First-principles data

With r2SCAN, we obtain for YAl<sub>5</sub>B<sub>2</sub>N<sub>8</sub> (space group P3m1) a m<sub>e</sub>* of 0.56 m_0.

With PBEsol, we obtain for UIr<sub>3</sub>B<sub>2</sub> (space group P6/mmm) a length of lattice vector a of 5.390 Å, a cell length c of 3.143 Å, a density of 17.57 g/cm³, a mean nearest-neighbor separation of 2.361 Å, a shortest bond length from U to its first coordination sphere of 3.112 Å and a longest U bond length in the first coordination shell of 3.143 Å. Experiment gives it a = 5.369, c = 3.181 Å (diffraction).

Calculations on Au<sub>6</sub>AgAl<sub>2</sub> (space group Fmmm) with vdW-DF2 yield a computed bandgap energy of 0.00 eV.

Calculations on NpSb (space group P4/mmm) with mBEEF yield an electronic density of states near the Fermi level (within about 0.2 eV) of 2.954 states/eV per atom, an average v<sub>F</sub> of 1.159 10⁵ m/s, a near-E<sub>F</sub> spin polarization of 94.23 % and a highest spin magnetic moment among all atomic sites of 4.391 μB. When NpSb (Fm-3m) is measured, the ordered moment is 2.5 μB (for Np, 4.2 K).

Calculations on Sn2ZnO2Cl2 (space group C2/m) with SevenNet-l3i5 (machine-learned potential) (remark: without LO-TO splitting) yield a highest Γ-point phonon frequency of 482 cm-1.

With PBEsol, we obtain for Pt7Ni5 (space group Pmm2) (+2% biaxial strain in the (010) plane) a longest Ni bond length in the first coordination shell of 2.755 Å and a relative change in the (010) interplanar spacing of -1.625 %.

Calculations on Zn<sub>2</sub>ScPN<sub>4</sub> (space group I-4) (on the lattice of Zn2GaPN4) with RS-DDH yield a computed direct gap E<sub>g</sub>,dir of 4.469 eV.

With PET-OMat-S (machine-learned potential), we obtain for La<sub>2</sub>CoGa<sub>8</sub> (space group P4/mmm) an average volume per atom of 20.2 Å³ per atom.

With PBEsol, we obtain for Ti5Al3 (space group Cmmm) an incompressibility of 118 GPa.

With r²SCAN+rVV10+SOC, we obtain for TaMoRuCo<sub>4</sub>Rh (space group Amm2) (+3% uniaxial strain along [100]) a computed bandgap energy of 0.00 eV.

Calculations on beta-tellurium trioxide (+4.5% shear strain between [1-100] and [11-20]) with HSE06 yield a mean nearest-neighbor separation of 1.899 Å, a shortest bond length from O to its first coordination sphere of 1.888 Å and a longest O bond length in the first coordination shell of 1.923 Å.

Calculations on Ag4NiIn3 (space group P2/m) (+1% biaxial strain in the (100) plane) with PET-OMat-S (machine-learned potential) yield an average volume per atom of 19.3 Å³ per atom.

With MACE-MPA-0 (machine-learned potential), we obtain for Cr<sub>2</sub>FePtNi<sub>2</sub> (space group P4mm) a C<sub>44</sub> of 136.3 GPa, a Poisson's ratio (Hill) of 0.275, an isotropic aggregate V<sub>P</sub> of 5.232 km s⁻¹, a polycrystalline transverse sound velocity of 2.914 km s⁻¹ and an elastic Debye temperature θ<sub>D</sub> of 417.8 K.

Calculations on Pb<sub>2</sub>MgGeS<sub>4</sub> (space group Pmm2) with TASK yield a m<sub>e</sub>* of 0.18 m_0.

With PBEsol+SOC, we obtain for PuRu<sub>2</sub>Si<sub>2</sub> (space group Fmmm) (+2.4% biaxial strain in the (001) plane) (remark: not the ground state) an electronic density of states near the Fermi level (within about 0.4 eV) of 1.456 states/eV per atom, a highest spin magnetic moment among all atomic sites of 4.412 μB and a largest magnitude of the atomic orbital moment μ<sub>L</sub> of 2.773 μB.

Calculations on ordered Cs<sub>0.25</sub>Rb<sub>0.25</sub>K<sub>0.5</sub>CaAs (space group I4mm) with PBEsol yield a formation energy per atom of -0.84 eV per atom.

Calculations on ordered SrAuAs<sub>0.5</sub>Sb<sub>0.5</sub> (space group P-6m2) with r2SCAN yield a computed bandgap energy of 0.00 eV.

With r2SCAN, we obtain for Be<sub>3</sub>HgS<sub>4</sub> (space group P-43m) a C<sub>44</sub> of 48.70 GPa, a Poisson's ratio (Hill) of 0.295, an isotropic aggregate V<sub>P</sub> of 5.704 km s⁻¹, a polycrystalline transverse sound velocity of 3.076 km s⁻¹ and an elastic Debye temperature θ<sub>D</sub> of 397.1 K.

Calculations on LiZr<sub>4</sub>In (space group Cmmm) with HSE06 yield a frequency of the lowest Γ-point optical mode (negative values denote imaginary frequencies) of 83.07 cm-1.

Calculations on CaMg3Hf4Co6 (space group Pm) with vdW-DF2 (remark: doubtful: the average over energy may be far from the value at the Fermi level itself, and can even change the other way) yield an electronic density of states near the Fermi level (within about 0.4 eV) of 0.785 states/eV per atom.

Calculations on CdFe2O4 (space group Imma) (on the lattice of MgFe2O4) with HSE06 yield a magnetic moment per atom of 0.00 μB/atom.

With HSE06, we obtain for Mn2CuPdNi2 (space group P4/mmm) (at 4 GPa) an average volume per atom of 12.9 Å³ per atom.

With PBEsol, we obtain for SbAl<sub>4</sub>N<sub>2</sub>As<sub>3</sub> (space group I-4m2) (remark: doubtful) an electronic density of states near the Fermi level (within about 0.2 eV) of 0.330 states/eV per atom.

Calculations on SiC (silicon carbide) (space group P3m1) with HSE06 (remark: doubtful: it includes the strain energy of another functional's geometry) yield an energy difference ΔE with respect to the P63mc phase of 0.85 meV/atom.